Calculated properties

crystal, space group, case, observed, method, remark, result
intermetallic Co2Zn2CdSn, Amm2, -, -, MACE-MPA-0 (machine-learned potential), -, VRH shear modulus G 48.31 GPa; Young's modulus (Voigt–Reuss–Hill average) 123.2 GPa; Poisson's ratio (Voigt–Reuss–Hill average) 0.275; polycrystalline longitudinal elastic wave velocity v_l 4.504 km/s; shear sound speed (polycrystalline) 2.510 km/s; Debye temperature Θ_D from the average sound velocity 321.6 K
intermetallic RhCo2Ni9, P4/mmm, -, -, MACE-MPA-0 (machine-learned potential), -, VRH shear modulus G 102.9 GPa; Young's modulus (Voigt–Reuss–Hill average) 267.0 GPa; elastic modulus C11 310.0 GPa; elastic modulus C12 175.8 GPa; elastic modulus C13 173.3 GPa; elastic modulus C33 308.5 GPa
intermetallic Nb5MoCu4, P4/mmm, -, -, SevenNet-l3i5 (machine-learned potential), -, VRH shear modulus G 28.44 GPa; Young's modulus (Voigt–Reuss–Hill average) 80.61 GPa; elastic modulus C11 169.6 GPa; elastic modulus C12 160.0 GPa; elastic modulus C13 148.4 GPa; elastic modulus C33 208.8 GPa
intermetallic TiMo8, I4/mmm, -, -, PET-OMat-S (machine-learned potential), -, VRH shear modulus G 97.61 GPa; Young's modulus (Voigt–Reuss–Hill average) 256.9 GPa; elastic modulus C11 401.5 GPa; elastic modulus C12 148.0 GPa; elastic modulus C13 146.4 GPa; elastic modulus C33 411.7 GPa
Sn6Al2PN, C2/m, -, -, PET-OMat-S (machine-learned potential), -, VRH shear modulus G 12.02 GPa; Young's modulus (Voigt–Reuss–Hill average) 33.52 GPa; Poisson's ratio (Voigt–Reuss–Hill average) 0.394; polycrystalline longitudinal elastic wave velocity v_l 3.395 km/s; shear sound speed (polycrystalline) 1.420 km/s; Debye temperature Θ_D from the average sound velocity 169.2 K
NiNb4, C2/m, -, -, MACE-MPA-0 (machine-learned potential), -, VRH shear modulus G 38.86 GPa; Young's modulus (Voigt–Reuss–Hill average) 108.8 GPa; Poisson's ratio (Voigt–Reuss–Hill average) 0.400; polycrystalline longitudinal elastic wave velocity v_l 5.251 km/s; shear sound speed (polycrystalline) 2.141 km/s; Debye temperature Θ_D from the average sound velocity 281.4 K
Cd2Sn3S3Se2, R-3m, -, -, MACE-MPA-0 (machine-learned potential), -, VRH shear modulus G 18.57 GPa; Young's modulus (Voigt–Reuss–Hill average) 50.32 GPa; elastic modulus C11 78.63 GPa; elastic modulus C12 45.31 GPa; elastic modulus C13 48.25 GPa; elastic modulus C33 81.04 GPa
Ga2TeS, R3m, -, -, PET-MAD-S 1.6+D3(BJ) (machine-learned potential), -, VRH shear modulus G 19.14 GPa; Young's modulus (Voigt–Reuss–Hill average) 47.88 GPa; elastic modulus C11 85.31 GPa; elastic modulus C12 23.17 GPa; elastic modulus C13 11.81 GPa; elastic modulus C33 43.29 GPa
MnCN2, P63/mmc, -, -, DFT (r2SCAN), not the ground state, VRH shear modulus G 29.67 GPa; Young's modulus (Voigt–Reuss–Hill average) 81.45 GPa; elastic modulus C11 138.4 GPa; elastic modulus C12 57.42 GPa; elastic modulus C13 78.41 GPa; elastic modulus C33 341.9 GPa
Li2N2C2SO, Pm, -, -, rev-vdW-DF2, -, VRH shear modulus G 10.51 GPa; Young's modulus (Voigt–Reuss–Hill average) 27.13 GPa; Poisson's ratio (Voigt–Reuss–Hill average) 0.291; polycrystalline longitudinal elastic wave velocity v_l 4.756 km/s; shear sound speed (polycrystalline) 2.583 km/s
calcium rhodium sulfide (CaRhS3), Cmcm, -, -, SevenNet-l3i5 (machine-learned potential), doubtful: it relaxed to a cell whose proportions differ from the given one's by over 8%, VRH shear modulus G 19.12 GPa; Young's modulus (Voigt–Reuss–Hill average) 52.86 GPa; Poisson's ratio (Voigt–Reuss–Hill average) 0.382; polycrystalline longitudinal elastic wave velocity v_l 4.891 km/s; shear sound speed (polycrystalline) 2.136 km/s; Debye temperature Θ_D from the average sound velocity 269.4 K
barium molybdenum oxide (BaMoO4), I4_1/amd, -, -, PET-MAD-S 1.6 (machine-learned potential), -, VRH shear modulus G 19.62 GPa; Young's modulus (Voigt–Reuss–Hill average) 52.87 GPa; elastic modulus C11 103.0 GPa; elastic modulus C12 25.70 GPa; elastic modulus C13 33.50 GPa; elastic modulus C33 135.1 GPa
manganese zinc scandium selenide (MnZnSc4Se8), F-43m, -, -, PET-OMat-S (machine-learned potential), -, VRH shear modulus G 22.81 GPa; Young's modulus (Voigt–Reuss–Hill average) 60.74 GPa; elastic modulus C11 82.92 GPa; elastic modulus C12 48.68 GPa; elastic modulus C44 27.64 GPa; Poisson's ratio (Voigt–Reuss–Hill average) 0.332
intermetallic Nb2Pd, Fmmm, -, -, PET-OMat-S (machine-learned potential), -, VRH shear modulus G 54.57 GPa; Young's modulus (Voigt–Reuss–Hill average) 147.9 GPa; Poisson's ratio (Voigt–Reuss–Hill average) 0.355; polycrystalline longitudinal elastic wave velocity v_l 5.078 km/s; shear sound speed (polycrystalline) 2.406 km/s; Debye temperature Θ_D from the average sound velocity 312.5 K
MgHgGe2As4, I-4, -, -, GAM, -, VRH shear modulus G 26.23 GPa; Young's modulus (Voigt–Reuss–Hill average) 65.60 GPa; elastic modulus C11 70.34 GPa; elastic modulus C12 30.89 GPa; elastic modulus C13 32.17 GPa; elastic modulus C33 63.59 GPa
magnesium cadmium mercury selenide (MgCdHgSe3), C222_1, in the MgCdHgS3 lattice, -, PET-MAD-S 1.6+D3(BJ) (machine-learned potential), -, VRH shear modulus G 14.89 GPa; Young's modulus (Voigt–Reuss–Hill average) 41.08 GPa; Poisson's ratio (Voigt–Reuss–Hill average) 0.380; polycrystalline longitudinal elastic wave velocity v_l 3.423 km/s; shear sound speed (polycrystalline) 1.508 km/s; Debye temperature Θ_D from the average sound velocity 175.1 K
In3AlGa2As3Sb3, P31m, -, -, DFT (PBEsol), -, VRH shear modulus G 27.31 GPa; Young's modulus (Voigt–Reuss–Hill average) 70.06 GPa; elastic modulus C11 93.97 GPa; elastic modulus C12 38.41 GPa; elastic modulus C13 26.63 GPa; elastic modulus C33 112.0 GPa
wurtzite HgTe, P6_3mc, -, "HgTe (F-43m): shear modulus = 14.7 GPa, Young's modulus = 39.4 GPa (290 K, Hill average from single-crystal stiffnesses)", Stillinger-Weber (force field), -, VRH shear modulus G 14.44 GPa; Young's modulus (Voigt–Reuss–Hill average) 38.89 GPa; elastic modulus C11 62.67 GPa; elastic modulus C12 33.65 GPa; elastic modulus C13 30.61 GPa; elastic modulus C33 65.71 GPa
intermetallic Sc3Ir2Hg3, P-62m, in the Sc3Ir2Ag3 lattice, -, MACE-MPA-0 (machine-learned potential), -, VRH shear modulus G 43.11 GPa; Young's modulus (Voigt–Reuss–Hill average) 115.0 GPa; elastic modulus C11 191.6 GPa; elastic modulus C12 100.6 GPa; elastic modulus C13 78.68 GPa; elastic modulus C33 154.3 GPa
calcium scandium titanium phosphide (CaSc2TiP4), P2/m, -, -, MACE-MPA-0 (machine-learned potential), -, VRH shear modulus G 57.67 GPa; Young's modulus (Voigt–Reuss–Hill average) 141.4 GPa; Poisson's ratio (Voigt–Reuss–Hill average) 0.226; polycrystalline longitudinal elastic wave velocity v_l 7.035 km/s; shear sound speed (polycrystalline) 4.187 km/s; Debye temperature Θ_D from the average sound velocity 516.8 K
nickel cobalt germanide (NiCo6Ge), P-6m2, -, -, PET-OMat-S (machine-learned potential), -, VRH shear modulus G 80.13 GPa; Young's modulus (Voigt–Reuss–Hill average) 209.5 GPa; elastic modulus C11 295.2 GPa; elastic modulus C12 147.9 GPa; elastic modulus C13 99.38 GPa; elastic modulus C33 347.0 GPa
TiMnS8, P422, -, -, MACE-MPA-0 (machine-learned potential), -, VRH shear modulus G 19.96 GPa; Young's modulus (Voigt–Reuss–Hill average) 52.56 GPa; elastic modulus C11 104.6 GPa; elastic modulus C12 68.98 GPa; elastic modulus C13 8.85 GPa; elastic modulus C33 75.35 GPa
NaLi3ZrSe2S2, Cmm2, -, -, DFT (PBEsol), -, VRH shear modulus G 7.81 GPa; Young's modulus (Voigt–Reuss–Hill average) 20.88 GPa; median optical transition energy 5.620 eV; Poisson's ratio (Voigt–Reuss–Hill average) 0.337; polycrystalline longitudinal elastic wave velocity v_l 3.514 km/s
SbGaF6, R-3, -, -, DFT (r2SCAN), -, VRH shear modulus G 21.93 GPa; Young's modulus (Voigt–Reuss–Hill average) 49.57 GPa; elastic modulus C11 45.21 GPa; elastic modulus C12 -6.90 GPa; elastic modulus C13 22.45 GPa; elastic modulus C33 65.72 GPa
KIrS2, P63/mmc, -, -, PET-OMat-S (machine-learned potential), -, VRH shear modulus G 33.06 GPa; Young's modulus (Voigt–Reuss–Hill average) 84.95 GPa; elastic modulus C11 147.6 GPa; elastic modulus C12 56.26 GPa; elastic modulus C13 43.26 GPa; elastic modulus C33 65.98 GPa
intermetallic Ta3W2Ru3, Imm2, -, -, PET-OMat-S (machine-learned potential), -, VRH shear modulus G 65.77 GPa; Young's modulus (Voigt–Reuss–Hill average) 181.2 GPa; Poisson's ratio (Voigt–Reuss–Hill average) 0.377; polycrystalline longitudinal elastic wave velocity v_l 4.616 km/s; shear sound speed (polycrystalline) 2.049 km/s; Debye temperature Θ_D from the average sound velocity 272.7 K
Cd5ZnS2Te4, P3m1, -, -, SOGGA, -, VRH shear modulus G 15.44 GPa; Young's modulus (Voigt–Reuss–Hill average) 41.87 GPa; elastic modulus C11 72.77 GPa; elastic modulus C12 36.48 GPa; elastic modulus C13 34.09 GPa
ordered Rb1.5K0.5HgPb, Pm, -, -, DFT (r2SCAN), -, VRH shear modulus G 6.12 GPa; Young's modulus (Voigt–Reuss–Hill average) 15.80 GPa; Poisson's ratio (Voigt–Reuss–Hill average) 0.291; polycrystalline longitudinal elastic wave velocity v_l 1.945 km/s; shear sound speed (polycrystalline) 1.056 km/s
titanium vanadium oxide (TiVO4), Pmmm, -, -, MACE-MPA-0 (machine-learned potential), -, VRH shear modulus G 78.68 GPa; Young's modulus (Voigt–Reuss–Hill average) 207.6 GPa; highest Γ-point phonon frequency of the simulation cell 731.2 cm⁻¹; energy relative to the ordered I41md structure -0.745 meV atom⁻¹; Poisson's ratio (Voigt–Reuss–Hill average) 0.320; polycrystalline longitudinal elastic wave velocity v_l 8.334 km/s
CsLiTeBr4Cl2, C2, -, -, MACE-MPA-0+D3(BJ) (machine-learned potential), -, VRH shear modulus G 4.03 GPa; Young's modulus (Voigt–Reuss–Hill average) 10.82 GPa; Poisson's ratio (Voigt–Reuss–Hill average) 0.343; polycrystalline longitudinal elastic wave velocity v_l 2.237 km/s; shear sound speed (polycrystalline) 1.093 km/s; Debye temperature Θ_D from the average sound velocity 110.7 K
lithium ruthenium oxide (LiRuO3), R-3c, -, -, SevenNet-l3i5 (machine-learned potential), -, VRH shear modulus G 57.27 GPa; Young's modulus (Voigt–Reuss–Hill average) 154.6 GPa; elastic modulus C11 285.3 GPa; elastic modulus C12 151.3 GPa; elastic modulus C13 127.5 GPa; elastic modulus C33 198.3 GPa
gold bismuth oxide (AuBiO2), P2_1/m, -, -, MACE-MPA-0+D3(BJ) (machine-learned potential), -, VRH shear modulus G 18.18 GPa; Young's modulus (Voigt–Reuss–Hill average) 49.70 GPa; Poisson's ratio (Voigt–Reuss–Hill average) 0.367